Simulation summary

Within PBE+D3(BJ), NiTa₂S₅ [Cmcm] (-0.5% biaxial strain in the (010) plane) is found to have a longest S–X distance (X = first-shell neighbor) of 2.517 Å and a strain perpendicular to the (010) plane of 0.329 %.

Within PBEsol, CrTiHf₂N₄ [P2/m] is found to have a net magnetic moment μ of 0.0 μB/atom.

CdPbCs₂Br₆ [Pmm2] was studied in PBE, where its electron band mass equals 0.35 m_e.

TlZr₂C MAX phase was studied in LDA, where its volume equals 18 A^3/atom.

Within HSE06@PBE, In₂Ba₂O₅ [Ima2] is found to have a calculated VBM–CBM gap of 2.3 eV. Experimentally, it has an optical gap of 2.94 eV (at an unstated temperature, by diffuse reflectance spectroscopy, on a polycrystal).

Cu₁₇Pd₇Fe₄ [P4/mmm] was studied in PBE, where its volume equals 13 A^3/atom.

MgI₂ [P4/mmm] was studied in LDA, where its volume equals 49 A^3/atom. When MgI2 (P-3m1) is measured, the volume is 34.18 Å³/atom (150 K, diffraction).

Within HSE06, KLaTi2O6 [P4/mmm] (started as Amm2) is found to have a calculated VBM–CBM gap of 3.4 eV.

A two-dimensional crystal of SnSSe was studied in HSE06@PBE, where its calculated VBM–CBM gap equals 1.6 eV.

Pb₂Co₃La [P6/mmm] (at 3 GPa) was studied in PBEsol, where its volume equals 18 A^3/atom.

ZrPbO₃ [Amm2] (-1% uniaxial strain along [010]) was studied in PBEsol, where its calculated VBM–CBM gap equals 2.6 eV.

Within BLYP, a two-dimensional crystal of TiOCl is found to have an E_vac − E_F of 4.9 eV.

CrInBaF₇ [C2/c] was studied in PBE+U, where its largest on-site spin moment equals 3.770 Bohr magnetons.

Within PET-OMat-S (machine-learned potential), fluorite-type LuH₂ [Fm-3m] is found to have a G_H of 58.43 GPa, a polycrystalline Young's modulus (Hill) of 143.7 GPa, an elastic stiffness c11 of 136.6 GPa, an elastic stiffness c12 of 64.44 GPa, an elastic stiffness c44 of 80.74 GPa and a Poisson's ratio (Voigt–Reuss–Hill average) of 0.229.

NiPtGeSi [P2₁] (-2.25% uniaxial strain along [100]) was studied in SCAN, where its mean density of states in a window of roughly ±0.2 eV centred on E_F equals 0.437 states/eV per atom.

Within PBEsol, Co₂FeAl [P4/mmm] (on the lattice of BeFeCo2) is found to have an average nearest-neighbour interatomic distance of 2.332 Å and a mean Al-site bond distance (CN = 8) of 2.332 Å.

Within PBE, PtCo₆Mn [P4/mmm] (+1.5% biaxial strain in the (100) plane) (remark: doubtful: the average over energy may be far from the value at the Fermi level itself, and can even change the other way) is found to have a mean density of states in a window of roughly ±0.2 eV centred on E_F of 1.566 states/eV per atom and a spin polarization near the Fermi level of -22.71 %.

WReSnSe6 [Cm] (+2% biaxial strain in the (001) plane, other dimensions held) was studied in PBE+D3(BJ), where its energy relative to the unstrained structure equals 6.321 meV per atom and its mean biaxial stress (tension positive) equals 2.295 GPa.

AsSb₃ [Cm] (-0.5% biaxial strain in the (100) plane) was studied in PBE, where its calculated VBM–CBM gap equals 0.0 eV.

Within SevenNet-0 (machine-learned potential), CoAuSn8 [C222] (-2% uniaxial strain along [100]) is found to have an energy relative to the unstrained structure of 0.973 meV per atom and a σ_uniaxial (tensile > 0) of -0.632 GPa.

PbSnP2 [R3m] was studied in HSEsol, where its calculated minimum direct band gap equals 1.449 eV.

Within SevenNet-l3i5 (machine-learned potential), HfSn2TiO8 [C2/m] is found to have a volume of 12 A^3/atom.

Within PBE+D3(BJ), TiZrHf₂S₈ [P2/m] (+4.5% uniaxial strain along [010]) is found to have a longest Zr–X distance (X = first-shell neighbor) of 2.571 Å and an average transverse strain of -0.828 %.

Within r2SCAN, Sn₂SiGeS₄Se₄ [C2] is found to have a unit-cell parameter a of 8.404 Å, a lattice constant b of 9.579 Å, a lattice constant c of 8.337 Å, a volumetric mass density of 3.873 g/cm³, an average nearest-neighbour interatomic distance of 2.266 Å and a lattice angle β of the conventional cell of 91.91 °.